DFT results

Ga5AlP6 (Cm) was studied in DFT (PBE) (remark: doubtful: it includes the strain energy of another functional's geometry), where its formation energy equals -0.43 eV/atom. A sheet of W2S3Te (Pmc21) (1 layer) was studied in vdW-DF-C09, where its electron effective mass equals 0.42 m_e. Within PBE+D3(BJ), an atomically thin sheet of GeS2Se3Sn2Te (remark: doubtful) is found to have a work function of 5.35 eV. K (Im-3m) was studied in DFT (PBE), where its density of states within about 0.2 eV of the Fermi level equals 0.738 states/eV per atom and its mean Fermi velocity equals 8.365 10⁵ m/s. The (110) facet of cubic CdS (F-43m) (6.3 Å thick layer) was studied in DFT-LDA (remark: doubtful: it includes the strain energy of another functional's geometry), where its surface energy equals 0.54 J/m2. A germanium atom occupying a carbon lattice site in trigonal C2Mo3N2Ti (P-3m1) (1 in every 8 substituted) was studied in DFT (PBEsol), where its density of states within about 0.4 eV of the Fermi level equals 0.358 states/eV per atom. An atomically thin sheet of 2H-NbS2 (P6_3/mmc) (thickness of 2 layers) was studied in PBE+D3(BJ), where its density of states within about 0.2 eV of the Fermi level equals 0.850 states/eV per atom. An atomically thin sheet of hexagonal BN (P-6m2) (thickness of 2 layers) was studied in rev-vdW-DF2, where its cleavage energy equals 0.39 J/m2. A neutral Sb interstitial in GaAl3Sb2As2 (Amm2) (32-atom cell) was studied in DFT (PBEsol) (remark: doubtful), where its net spin moment of the cell equals 0.031 μB and its largest spin moment on one atom equals 0.007 μB. Within DFT (PBEsol), a (0001) slab of WSi2 (tungsten silicide) (approx. thickness 9 Å, Cu instead of the outermost Si) is found to have a density of states within about 0.2 eV of the Fermi level of 0.695 states/eV per atom. The (11-20) facet of rhombohedral Mn2NiAuSb2 (manganese nickel gold antimonide) (R3m) (8.6 Å thick layer) was studied in DFT (PBE) (remark: doubtful: it includes the strain energy of another functional's geometry), where its surface energy equals 0.94 J/m2. monoclinic C4GePb6Sn (C2) was studied in DFT (PBEsol), where its density of states within about 0.4 eV of the Fermi level equals 0.224 states/eV per atom and its energy of mixing from Pb3C2Ge and Pb3C2Sn in the C2221 structure equals 7.104 meV/atom. Within MACE-MPA-0 (machine-learned potential), a nitrogen atom occupying a sulfur lattice site in rhombohedral BiSSbTe2 (R3m) (1 in every 7 substituted) (remark: doubtful: it includes the strain energy of another functional's geometry) is found to have a substitution energy of 2.83 eV. Within DFT (PBEsol), the (001) facet of rutile-type O2W (4.0 Å thick layer) is found to have a density of states within about 0.2 eV of the Fermi level of 0.282 states/eV per atom. tetragonal Cl2I4K2Re (I4/mmm) was studied in hybrid DFT (HSE06), where its theoretical band gap equals 1.96 eV. Within DFT (r2SCAN), tetragonal GeO4Sn (P-42_1m) (remark: doubtful: it includes the strain energy of another functional's geometry) is found to have a formation energy of -1.87 eV/atom. Within HSE06@PBE, an atomically thin sheet of trigonal InGaSe2 (indium gallium selenide) (P-3m1) (thickness of 3 layers) is found to have a theoretical band gap of 1.46 eV. Within DFT (r2SCAN), monoclinic As3B12Bi2P6Sb (Pm) is found to have an electron effective mass of 0.26 m_e. Within DFT (PBE), the (11-20) surface of CdSnPAs (R3m) (6.4 Å film) is found to have a density of states within about 0.2 eV of the Fermi level of 0.349 states/eV per atom. rock salt SnTe (Fm-3m) was studied in SCAN (remark: doubtful: it includes the strain energy of another functional's geometry), where its formation energy equals -0.21 eV/atom. In experiments on it, the formation enthalpy is -60.67 kJ/mol (298 K, mass spectrometry of the vapour). Within DFT (PBEsol), the (001) facet of monoclinic HfZrO4 (hafnium zirconium oxide) (P2_1/m) (14.3 Å thick layer) (remark: doubtful: the cells may differ in a second way, such as a distortion that only some of them made, so their differences needn't come from the stated change) is found to have an electron affinity of 2.14 eV. Within DFT (PBE), a niobium atom occupying a tantalum lattice site in orthorhombic HfTaSi (hafnium tantalum silicide) (Fmmm) (Nb doping level: 12.5%) is found to have a density of states within about 0.4 eV of the Fermi level of 0.537 states/eV per atom. Within DFT-LDA, monoclinic Ge3SiTi2 (C2) is found to have a formation energy of -0.51 eV/atom. Within PW91, the (0001) facet of hexagonal Rb3Sb (22.3 Å thick layer) is found to have an electron affinity of 0.85 eV. Experiment gives Rb3Sb (cubic) an electron affinity of 1.2 eV (p-type).